Simulation summary

At the DFT-r2SCAN level, tetragonal WLi2SiN4 (I-4) (temperature: 300) shows a lattice thermal conductivity along c at 300 K by the Boltzmann equation in r2SCAN of 19.73 W/(m K).
Measurements on ZnTe (F-43m) find a thermal conductivity of 0.18 W/(cm K) (300 K, lattice part). According to DFT-r2SCAN, ZnTe (F-43m) (temperature: 300) has a lattice thermal conductivity along c at 300 K by the Boltzmann equation in r2SCAN of 19.07 W/(m K) and a rise in the lattice thermal conductivity in r2SCAN at 300 K with one isotope of each element of 4.3 %.
According to r2SCAN+rVV10, tetragonal BeZn2MgS4 (I-42m) (temperature: 300) has a lattice thermal conductivity along c at 300 K by the Boltzmann equation in r2SCAN of 15.83 W/(m K).
According to DFT-r2SCAN, cubic AlLiGe (F-43m) (temperature: 300) has a lattice thermal conductivity along c at 300 K by the Boltzmann equation in r2SCAN of 18.77 W/(m K) and a rise in the lattice thermal conductivity in r2SCAN at 300 K with one isotope of each element of 5.4 %.
At the DFT-r2SCAN level, GaAl4N5 (P3m1) (temperature: 300, grain: 20) shows a lattice thermal conductivity along c at 300 K by the Boltzmann equation in r2SCAN of 59.58 W/(m K).
At the r2SCAN+rVV10 level, TaOBr2 (C2/m) (temperature: 300) shows a lattice thermal conductivity along c at 300 K by the Boltzmann equation in r2SCAN of 12.73 W/(m K).
At the DFT-r2SCAN level, monoclinic Pt5Pd3Se8 (Pm) (temperature: 300, grain: 50) shows a lattice thermal conductivity along c at 300 K by the Boltzmann equation in r2SCAN of 11.93 W/(m K) and a share of the lattice thermal conductivity in r2SCAN at 300 K that is left in grains of 50 nm of 30 %.
At the DFT-r2SCAN level, GaAl3O6 (R3) (temperature: 300, grain: 20) shows a lattice thermal conductivity along c at 300 K by the Boltzmann equation in r2SCAN of 19.59 W/(m K).
When ZrO2 (phase not stated) is measured, the thermal conductivity is 0.0195 W/(cm K) (ceramic, 298 K). According to DFT-r2SCAN, rutile-type ZrO2 (temperature: 300) has a lattice thermal conductivity along c at 300 K by the Boltzmann equation in r2SCAN of 23.38 W/(m K).
At the DFT-r2SCAN level, tetragonal Ga2AuCuTe4 (I-4) (temperature: 300) shows a lattice thermal conductivity along c at 300 K by the Boltzmann equation in r2SCAN of 1.39 W/(m K).
According to DFT-r2SCAN, chalcopyrite MgSiAs2 (I-42d) (temperature: 300) has a lattice thermal conductivity along c at 300 K by the Boltzmann equation in r2SCAN of 21.43 W/(m K).
At the DFT-r2SCAN level, cubic V4Cd3K6S16 (I-43d) (temperature: 300) shows a lattice thermal conductivity along c at 300 K by the Boltzmann equation in r2SCAN of 0.48 W/(m K).
At the DFT-r2SCAN level, cubic KSrGeNbO6 (F-43m) (temperature: 300) shows a lattice thermal conductivity along c at 300 K by the Boltzmann equation in r2SCAN of 8.94 W/(m K).
According to r2SCAN+rVV10, monoclinic ordered CsSn0.5Si0.5Te2 (P21/c) (temperature: 300) has a lattice thermal conductivity along c at 300 K by the Boltzmann equation in r2SCAN of 0.23 W/(m K).
Experiment gives SnS (Pnma) a thermal conductivity of 1.23 W/(m K) (polycrystal, 295 K, less the electrons' part, laser flash). According to r2SCAN+rVV10, cubic SnS (P213) (temperature: 300) has a lattice thermal conductivity along c at 300 K by the Boltzmann equation in r2SCAN of 2.50 W/(m K).
According to DFT-r2SCAN, monoclinic ordered W0.5Mo0.5O3 (Pc) (temperature: 300) has a lattice thermal conductivity along c at 300 K by the Boltzmann equation in r2SCAN of 4.84 W/(m K).